Calculated properties

revPBE gives CoAg3 [Cmmm, orthorhombic] a magnetic moment of 0.42 μB/atom.

SCAN gives Mn2SiTeO7 [Cm, monoclinic] a magnetic moment of 0.73 μB/atom.

PBEsol predicts that Mn2PtGa [Pmmm, orthorhombic] (+2% uniaxial strain parallel to [010]) has a magnetic moment of 0.00 μB/atom.

PBEsol predicts that Fe4STe3 [Pmm2, orthorhombic] has a magnetic moment of 0.61 μB/atom.

optB88-vdW gives Mn3Co2IrGe6 [Cmmm, orthorhombic] a magnetic moment of 0.43 μB/atom.

r2SCAN gives manganese distannide [Fddd, orthorhombic] (remark: not the ground state) a magnetic moment of 1.14 μB/atom.

r²SCAN+rVV10 gives VSSe [P3m1, trigonal] ((0001)-plane biaxial strain: +1.6%) a magnetic moment of 0.33 μB/atom.

PBEsol predicts that Co2RhAl [Immm, orthorhombic] has a magnetic moment of 0.87 μB/atom.

LDA+U gives pyrochlore Y2Mn2O7 (FM) a magnetic moment of 0.55 μB/atom. In the lab, Y2Mn2O7 (Fd-3m) shows a saturation moment per atom of 0.4818 μB (powder, 5 K, magnetization versus field).

vdW-DF-cx gives SnVS3Se [P3m1, trigonal] (at p = 6 GPa) a magnetic moment of 0.07 μB/atom.

vdW-DF-cx gives Fe2Mn2Ni [I4mm] (remark: not the ground state) a magnetic moment of 1.53 μB/atom.

r²SCAN+rVV10 gives 1T-vanadium(IV) telluride a magnetic moment of 0.43 μB/atom.

LDA gives iron monotelluride [P4/nmm, tetragonal] (lattice fixed to that of FeSe) a magnetic moment of 1.02 μB/atom.

PBE predicts that Fe2Co3Ni3 [P4mm, tetragonal] (+1% uniaxial strain parallel to [001]) has a magnetic moment of 1.50 μB/atom.

RPBE+D3 gives Ce2TeS [P4/mmm] (+1% biaxial strain in the (100) plane) a magnetic moment of 0.42 μB/atom.

PBE gives K2LiOs2O6 [R-3, rhombohedral] a magnetic moment of 0.09 μB/atom.

PBEsol gives TiCrN2 [Fd-3m, cubic] a magnetic moment of 0.51 μB/atom.

PBE predicts that β-MnO2 [P42/mnm] (remark: not the ground state) has a magnetic moment of 1.00 μB/atom.

PBE gives Ba7Co4Ge9 [Fmm2, orthorhombic] a magnetic moment of 0.00 μB/atom.

PBEsol gives Fe2PtPd [Pmm2, orthorhombic] (ferromagnetic (010) planes stacked antiferromagnetically) a magnetic moment of 0.13 μB/atom.

MS2 gives Mn2SbPb [P-6m2, hexagonal] a magnetic moment of 1.71 μB/atom.

PBE predicts that Sr2CrCoO6 [P4/mmm, tetragonal] has a magnetic moment of 0.37 μB/atom.

revPBE gives Li4CuCoO4 [P2/m] a magnetic moment of 0.11 μB/atom.

PBEsol predicts that SrInMnO4 [I4mm] (remark: not the ground state) has a magnetic moment of 0.47 μB/atom.